Crystal & Symmetry & Case & Functional & Remark & Volume [Å³ per atom] & observed \\
\hline
PbCd3S3Se & R3m, No. 160 & - & PBEsol & - & 27.8 & - \\
Ni2Cu & P-3m1 & +1.5% biaxial strain in the (0001) plane & revTPSS & - & 10.8 & - \\
intermetallic HfNiAl & P-62m, No. 189 & -1.2% uniaxial strain along [1-100] & PBEsol & - & 15.2 & - \\
NbVReMoB4 & Amm2, No. 38 & -0.5% biaxial strain in the (100) plane & r2SCAN & - & 10.1 & - \\
intermetallic BaRh3Cu2 & P6/mmm, No. 191 & - & HSEsol & - & 16.7 & - \\
intermetallic TiNi2 & Fd-3m, No. 227 & - & MACE-MPA-0 (machine-learned potential) & - & 12.7 & - \\
EuGe2-type barium disilicide & - & +0.8% uniaxial strain along [11-20] & PBEsol & - & 24.7 & unstrained BaSi2 (P-3m1): volume 25.20 Å³/atom (diffraction) \\
Na2MnTeO6 & R3, No. 146 & no spin & PBEsol & - & 12.0 & - \\
scandium aluminum selenide (Sc2AlSe) & R3m, No. 160 & - & MS1 & - & 21.6 & - \\
cobalt palladium silicide (CoPdSi) & P6_3/mmc, No. 194 & - & r2SCAN & - & 12.2 & - \\
BiSb3As4Te4 & Cm, No. 8 & - & vdW-DF2 & - & 36.2 & - \\
BaAgNiAl5 & C2/m & -1.5% uniaxial strain along [010] & r2SCAN & - & 19.3 & - \\
MnGa2Al6 & P-62m & P-62m order with 0% unlike pairs & SOGGA & - & 15.3 & - \\
titanium cobalt silicide (TiCo2Si6) & P-3m1, No. 164 & - & PBEsol & - & 13.8 & - \\
chalcopyrite cadmium silicon arsenide & - & - & LDA & - & 23.0 & - \\
intermetallic CoAg4Cu3 & P3m1, No. 156 & - & r2SCAN & - & 14.6 & - \\
tantalum cobalt silicide (TaCoSi) & F-43m, No. 216 & - & r2SCAN+rVV10 & - & 14.5 & - \\
MgIn2SnN4 & Pmm2 & - & PBEsol & - & 14.1 & - \\
CrAs2 & Cmc21 & - & r2SCAN & - & 15.3 & - \\
intermetallic Ca5Ga4Sn & P4/mmm, No. 123 & - & r2SCAN & - & 25.1 & - \\
HfMo3C2N2 & R-3m & - & HISS & doubtful: it relaxed to a cell whose proportions differ from the given one's by over 8% & 10.4 & - \\
intermetallic Pt5Au & Cmmm, No. 65 & - & TM & - & 15.4 & - \\
intermetallic TaFeNi2 & I4/mmm, No. 139 & - & PBEsol & - & 12.0 & - \\
intermetallic MgIrRhAl & F-43m, No. 216 & - & LDA & - & 13.5 & - \\